Computed values

When ZnZr₃N in Cmcm is calculated with r2SCAN, the average volume per atom is 17.1 Å^3/atom. We ran r²SCAN+rVV10 on Sn₂LiAs₃ in Cc and found that its average volume per atom is 26.4 Å^3/atom. When La2AuAl2 in C2/m is calculated with r2SCAN, the average volume per atom is 25.7 Å^3/atom. We ran r2SCAN on CrMoAs₂ in Imm2 and found that its average volume per atom is 15.8 Å^3/atom. When Zr2NiGeSi in C2/m is calculated with r2SCAN, the average volume per atom is 16.4 Å^3/atom. When Bi2Sn2O7 in Cc is calculated with r2SCAN, the average volume per atom is 14.1 Å^3/atom. When Ag7Sn in Fm-3m is calculated with r2SCAN, the average volume per atom is 18.0 Å^3/atom. When IrTiY in P4/nmm is calculated with r2SCAN, the average volume per atom is 20.9 Å^3/atom. We ran r2SCAN on RuZrHf₂ in P4/mmm and found that its average volume per atom is 19.7 Å^3/atom. When Cu₉Ni₃Y in C2/m is calculated with r2SCAN, the average volume per atom is 12.6 Å^3/atom. When GdHIF in R-3m is calculated with r²SCAN+rVV10, the average volume per atom is 18.9 Å^3/atom. We ran r2SCAN on CmMnAsO in P4/nmm and found that its average volume per atom is 17.9 Å^3/atom. When Sm₄Ge₃S₁₂ in R3c is calculated with r2SCAN, the average volume per atom is 22.4 Å^3/atom. When BaMg6Ga2 in P4/mmm is calculated with r2SCAN, the average volume per atom is 24.4 Å^3/atom. We ran r²SCAN+rVV10 on SnCs₂Br₄Cl₂ in C2/m and found that its average volume per atom is 33.2 Å^3/atom. When InAuCuPd in Pmmm is calculated with r2SCAN, the average volume per atom is 16.0 Å^3/atom. We ran r²SCAN+U on Ba2PbNpO6 in C2/m and found that its average volume per atom is 17.4 Å^3/atom. When C₇H₈O₃S in P2₁2₁2₁ is calculated with r²SCAN+rVV10, the average volume per atom is 9.2 Å^3/atom. We ran r2SCAN on LaAu3Sb2 in P-1 and found that its average volume per atom is 23.7 Å^3/atom. We ran r2SCAN on YCoAl4 in Pmma and found that its average volume per atom is 16.8 Å^3/atom. We ran r²SCAN+rVV10 on C19H13IN2O2 in P21 and found that its average volume per atom is 10.4 Å^3/atom. We ran r2SCAN on Ga₃Sc₁₀Te₃ in P-62m and found that its average volume per atom is 21.7 Å^3/atom. We ran r²SCAN+U on FeCuLuBaO₅ in P4mm and found that its average volume per atom is 12.7 Å^3/atom. As measured, it has a volume of 12.58 Å³/atom (diffraction). We ran r2SCAN on Pd₃La₄Si in Pmm2 and found that its average volume per atom is 26.0 Å^3/atom. When SrPa2F11 in Ibam is calculated with r2SCAN, the average volume per atom is 18.5 Å^3/atom. When ZnErAsO in P4/nmm is calculated with r2SCAN, the average volume per atom is 16.8 Å^3/atom. We ran r2SCAN on Ir₅RhLa₈ in I-4 and found that its average volume per atom is 25.9 Å^3/atom. We ran r2SCAN on Al₃Co₂ in I4/mmm and found that its average volume per atom is 12.2 Å^3/atom. When RhTiSi in P-62m is calculated with r2SCAN, the average volume per atom is 14.3 Å^3/atom. When AgK₂F₃ in Immm is calculated with r2SCAN, the average volume per atom is 17.2 Å^3/atom. We ran r2SCAN on Ga₄MgCa in Immm and found that its average volume per atom is 19.9 Å^3/atom. We ran r²SCAN+U+rVV10 on PuCoRbCl₆ in C2 and found that its average volume per atom is 30.8 Å^3/atom.